Computed values

Q: What does WC give for C2HfSi (space group No. 160) (remark: doubtful)?
A: The electron effective mass is 0.45 mₑ.

Q: What does GGA-PBEsol give for Ba3Sn2 (space group No. 96)?
A: The electron effective mass is 0.82 mₑ.

Task: estimate the B3LYP result for AgLaNb2O7 (space group No. 119) (at 10 GPa).
Answer: computed lowest direct band-gap energy E_dir 1.998 eV

Q: What does GFN1-xTB (tight binding) give for ordered Hf0.25Ti0.75O2 (space group No. 65) (-3% biaxial strain in the (100) plane)?
A: The mean atomic volume is 9.2 Å³ per atom.

Task: estimate the MEAM (force field) result for Fe2Mn (space group P-3m1) (remark: not the ground state).
Answer: mean atomic volume 12.0 Å³ per atom

Task: estimate the HSEsol result for MnTe (space group No. 194) (at 4 GPa).
Answer: magnetization M 1.81 μB/atom

Q: What does HSE06@PBE give for MgO2Sn (space group No. 99)?
A: The computed band gap is 2.26 eV.

Task: estimate the PBE+U result for FFeNa2O2 (space group No. 164).
Answer: formation energy -2.18 eV/atom

Task: estimate the WC result for fcc Ti.
Answer: mean atomic volume 16.8 Å³ per atom
When Ti (P63/mmc) is measured, the volume is 17.66 Å³/atom (diffraction).

Q: What does LDA give for AgAl3 (space group No. 12)?
A: The electronic density of states near the Fermi level (within about 0.2 eV) is 0.349 states/eV per atom.

Task: estimate the GGA-PBEsol result for rhombohedral F3Fe.
Answer: largest single-site spin moment (m_max) 4.004 Bohr magnetons
Experimentally, it has an ordered moment of 4.45 μB (rhombohedral, for Fe, neutron diffraction).

Task: estimate the PBE+D3(BJ) result for HfS3 (space group No. 11) (+1.5% biaxial strain in the (001) plane).
Answer: electron effective mass 0.66 mₑ

Q: What does r²SCAN give for Nb3Sb (space group No. 223) (remark: doubtful: it includes the strain energy of another functional's geometry)?
A: The formation energy is -0.35 eV/atom.

Task: estimate the GFN1-xTB (tight binding) result for ordered Ge0.25Si0.75 (space group No. 156) (-0.8% uniaxial strain along [0001]) (remark: without LO-TO splitting).
Answer: highest phonon wavenumber at q = 0 (without LO–TO splitting) 446 cm⁻¹
Experimentally, Ge0.25Si0.75 (diamond-type random alloy, Fd-3m) has a highest zone-centre phonon of 502 cm⁻¹ (film, 300 K, Raman scattering).

Task: estimate the GGA-PBE result for Al3As5Sb2 (space group No. 160).
Answer: mean atomic volume 27.5 Å³ per atom

Task: estimate the SevenNet-0 (machine-learned potential) result for Br4Cd3F2 (space group No. 139) (+2.4% biaxial strain in the (001) plane, other dimensions held).
Answer: E(ε) − E(0) 5.942 meV/atom and average in-plane stress (tensile positive) 1.166 GPa

Q: What does SCAN give for IrRu3 (space group No. 164) (+2% biaxial strain in the (11-20) plane)?
A: The electronic density of states near the Fermi level (within about 0.2 eV) is 0.825 states/eV per atom.

Task: estimate the GGA-PBE result for ordered Hf0.75Ti0.25O2 (space group No. 121) (on the lattice of Hf3ZrO8) (remark: without LO-TO splitting).
Answer: highest phonon wavenumber at q = 0 (without LO–TO splitting) 710 cm⁻¹

Task: estimate the Tersoff (force field) result for ordered Si0.5Ge0.5 (space group No. 166) (-1.5% biaxial strain in the (11-20) plane, other dimensions held).
Answer: E(ε) − E(0) 6.620 meV/atom and average in-plane stress (tensile positive) -3.435 GPa

Task: estimate the GGA-PBEsol result for Ge2NiPd (space group No. 31) (+0.75% biaxial strain in the (001) plane).
Answer: mean atomic volume 14.6 Å³ per atom

Q: What does PBEsol+D3(BJ) give for Ge4Pb3Si (space group No. 156) (on the lattice of Sn3SiGe4)?
A: The electronic density of states near the Fermi level (within about 0.2 eV) is 0.133 states/eV per atom.

Task: estimate the GGA-PBE result for Ru3IrCo3 (space group P3m1) (-3% uniaxial strain along [0001], other dimensions held).
Answer: electronic density of states near the Fermi level (within about 0.4 eV) 1.096 states/eV per atom, spin polarization P close to the Fermi level -12.85 %, largest single-site spin moment (m_max) 1.678 Bohr magnetons and applied uniaxial stress (σ > 0 for tension) -15.26 GPa

Q: What does r2SCAN+rVV10 give for AuPd (space group No. 166)?
A: The computed band gap is 0.00 eV.

Task: estimate the HSE06@PBE result for ordered InTe0.125S0.125Se0.75 (space group No. 160).
Answer: computed band gap 0.90 eV